DFT results

We ran HSE06 on Pd12In3Sn (space group P4/mmm, No. 123) and found that its volume is 16.0 Å³/atom. When ZnSiP2 (space group Aem2, No. 39) is calculated with B1WC, the theoretical smallest direct gap is 1.045 eV. As measured, ZnSiP2 (I-42d) has a smallest direct gap of 3.03 eV (80 K, thermoreflection). When PbZrO3 (space group P21/m, No. 11) (uniaxial strain ε = +2.4% along [010]) is calculated with PET-OMAD-S (machine-learned potential), the energy relative to the unstrained cell is 3.123 meV/atom and the uniaxial stress, positive in tension is 3.039 GPa. When ordered In0.2Al0.4Ga0.4Sb (space group Cc, No. 9) is calculated with PET-OMat-S (machine-learned potential), the formation energy is -0.13 eV/atom. When AlB2-type CrB2 is calculated with PET-OMat-S (machine-learned potential), the volume is 7.6 Å³/atom. Measurements on it find a volume of 7.82 Å³/atom (diffraction). We ran r²SCAN+D3(BJ) on Ca5Au4Mg (space group P4/mmm, No. 123) (uniaxial strain ε = +2.4% along [001]) and found that its density of states within about 0.2 eV of the Fermi level is 0.673 states/eV per atom. When InGa2Sc3N6 (space group Amm2) (+2% biaxial strain in the (001) plane) is calculated with PBEsol, the volume is 12.9 Å³/atom. We ran HSE12s on MnPd8 (space group I4/mmm, No. 139) (AFM, alternating (001) planes) and found that its density of states within about 0.4 eV of the Fermi level is 0.588 states/eV per atom and its largest spin moment on one atom is 4.540 μB. We ran r2SCAN on beta-CsSnBr3 (under biaxial strain of +3% in the (001) plane) and found that its energy relative to the unstrained cell is 7.727 meV/atom and its mean in-plane stress, positive in tension is 1.085 GPa. We ran HSE06 on W3GeSi5 (space group I4mm) (remark: doubtful: it includes the strain energy of another functional's geometry) and found that its formation energy is -0.29 eV/atom. We ran r2SCAN on Hf4Ga3Al (space group Pmm2) and found that its density of states within about 0.2 eV of the Fermi level is 0.500 states/eV per atom, its shear modulus (Hill average) is 73.79 GPa, its Young's modulus (Hill average) is 185.8 GPa, its Poisson's ratio (Hill average) is 0.259, its longitudinal speed of sound in a polycrystal is 4.631 km/s and its transverse speed of sound in a polycrystal is 2.642 km/s. We ran r2SCAN on Ta6HfRu (space group I4/mmm) and found that its density is 16.01 g/cm³, its mean distance to the nearest neighbour is 2.824 Å, its lattice constant a is 4.665 Å, its lattice constant c is 13.01 Å and its mean distance from the Hf site to its 8 nearest neighbours is 2.835 Å. When ordered Pt5Al0.5Ga0.5As (space group I4/mmm, No. 139) is calculated with r2SCAN, the density is 16.61 g/cm³, the mean distance to the nearest neighbour is 2.600 Å, the lattice constant a is 5.590 Å, the lattice constant c is 14.06 Å and the mean distance from the Pt site to its first shell of neighbours is 2.770 Å. We ran MACE-MPA-0 (machine-learned potential) on PbCdSn4Te6 (space group P2/m, No. 10) (at p = 6 GPa) and found that its volume is 28.9 Å³/atom. When Pb4STe3 (space group R-3m) is calculated with PBEsol, the volume is 31.3 Å³/atom. When TlGeTe3 (space group P-31m, No. 162) is calculated with N12-SX, the theoretical band gap is 0.00 eV.